DFT-PBEsol predicts that CdZn3S3Te (space group Cm) (remark: doubtful: the gap is so narrow that the bands may be inverted) has a hole mass (harmonic mean over directions) of 0.434 m_e. rVV10 predicts that BeZnIBr3 (space group P1) (remark: doubtful) has a hole mass (harmonic mean over directions) of 1.582 m_e. DFT-r2SCAN gives Au3VSe4 (space group #215) a hole mass (harmonic mean over directions) of 0.399 m_e. DFT-PBEsol gives ZnCdOS (space group Cc) a hole mass (harmonic mean over directions) of 0.232 m_e, a shear modulus (Hill average) of 24.57 GPa, a Young's modulus (Hill average) of 67.73 GPa, a highest zone-centre vibration of the computed cell of 472.9 cm⁻¹, an energy of mixing from Cd2OS and Zn2OS in the I-42d structure of -2.459 meV/atom and a Poisson's ratio (Hill average) of 0.378. SCAN+rVV10 gives ZnP2 (space group Pna21) a hole mass (harmonic mean over directions) of 0.401 m_e. Measurements on ZnP2 (P21/c) find a hole mass of 4.27 m_e (along a, exciton reflectivity and transmission spectra). DFT-r2SCAN predicts that Cd2Zn3Se2Te3 (space group #160) has a hole mass (harmonic mean over directions) of 0.298 m_e. DFT-PBEsol gives In3P2As (space group #186) (remark: doubtful: the gap is so narrow that the bands may be inverted) a hole mass (harmonic mean over directions) of 0.060 m_e. DFT-PBEsol gives MgAl2HfN4 (space group P2/m) a hole mass (harmonic mean over directions) of 0.467 m_e, a shear modulus (Hill average) of 164.0 GPa, a Young's modulus (Hill average) of 397.5 GPa, a highest zone-centre vibration of the computed cell of 725.4 cm⁻¹, a Poisson's ratio (Hill average) of 0.212 and a longitudinal speed of sound in a polycrystal of 8.161 km/s. DFT-HSE06 predicts that SnPb4S2Se3 (space group #44) (remark: doubtful) has a hole mass (harmonic mean over directions) of 0.118 m_e. r²SCAN+D3(BJ) predicts that HfSi4C5 (space group #156) has a hole mass (harmonic mean over directions) of 0.682 m_e. MGGAC predicts that Cs3F2Br (space group P-3m1) has a hole mass (harmonic mean over directions) of 2.746 m_e. HSEsol predicts that NiGeO3 (space group R-3) (remark: doubtful) has a hole mass (harmonic mean over directions) of 2.205 m_e.